DFT results

Calculations on Sn2Al (I4/mmm) with PET-OMat-S (machine-learned potential) yield a heat of formation of 0.1 eV/atom. With SevenNet-0 (machine-learned potential), we obtain for Zr2GeSiO8 (I-4) a heat of formation of -2.8 eV/atom. With rev-vdW-DF2, we obtain for CdSnS2 (P4mm) a heat of formation of -0.4 eV/atom. With SevenNet-l3i5+D3(BJ) (machine-learned potential), we obtain for MgSnO2 (I4mm) a heat of formation of -1.9 eV/atom. Calculations on ZnSiSb2 (R3m) with PET-OMAD-S (machine-learned potential) yield a heat of formation of 0.1 eV/atom. With LDA, we obtain for In2GaSb3 (P3m1) (remark: doubtful: it includes the strain energy of another functional's geometry) a heat of formation of -0.1 eV/atom. With r2SCAN, we obtain for Ti2V2Si3Hf (Pmmm) a heat of formation of -0.4 eV/atom. Calculations on W3NbS7Se (P3m1) with rev-vdW-DF2 yield a heat of formation of -1.0 eV/atom. With MACE-MPA-0 (machine-learned potential), we obtain for Si5Ge7 (Cm) a heat of formation of 0.0 eV/atom. Calculations on indium(III) phosphide with r2SCAN (remark: doubtful: it includes the strain energy of another functional's geometry) yield a heat of formation of -0.4 eV/atom. In the lab, InP (F-43m) shows a formation enthalpy of -75 kJ/mol (298 K, thermochemical tables). Calculations on WMoPt2 (Pm) with revTPSS (remark: doubtful: it includes the strain energy of another functional's geometry) yield a heat of formation of -0.2 eV/atom. Calculations on Mn2Co21B6 (Fm-3m) with MACE-MPA-0 (machine-learned potential) yield a heat of formation of -0.2 eV/atom. With SevenNet-l3i5 (machine-learned potential), we obtain for RbCuO (I4/mmm) a heat of formation of -1.0 eV/atom. With LDA, we obtain for Sc5FeSb3 (P63/mcm) (remark: doubtful: it includes the strain energy of another functional's geometry) a heat of formation of -0.7 eV/atom. With PW91, we obtain for InGaPSb (Pmm2) (remark: doubtful: it includes the strain energy of another functional's geometry) a heat of formation of -0.2 eV/atom. Calculations on BaAl2TiO6 (P4/mmm) with PBEsol yield a heat of formation of -2.7 eV/atom. Calculations on KSrI3 (P4/mbm) with PBEsol (remark: doubtful: it includes the strain energy of another functional's geometry) yield a heat of formation of -1.7 eV/atom. With RPBE, we obtain for CsRbSnFI5 (Imm2) (remark: doubtful: it includes the strain energy of another functional's geometry) a heat of formation of -1.2 eV/atom. Calculations on Ga4Se3S (P3m1) with PBE+D3(BJ) yield a heat of formation of -0.6 eV/atom. Calculations on Ta2MoWSi8 (C222) with MACE-MPA-0 (machine-learned potential) yield a heat of formation of -0.4 eV/atom. Calculations on In2Ga3P5 (R3m) with PET-OMat-S (machine-learned potential) yield a heat of formation of -0.3 eV/atom. Calculations on ZrMoCN (P3m1) with vdW-DF-cx yield a heat of formation of -0.7 eV/atom. Calculations on HfZrTiN3 (P3m1) with PET-MAD-S 1.6 (machine-learned potential) yield a heat of formation of -1.9 eV/atom. With r2SCAN, we obtain for Pb2SSe (R-3m) (remark: doubtful: it includes the strain energy of another functional's geometry) a heat of formation of -0.7 eV/atom.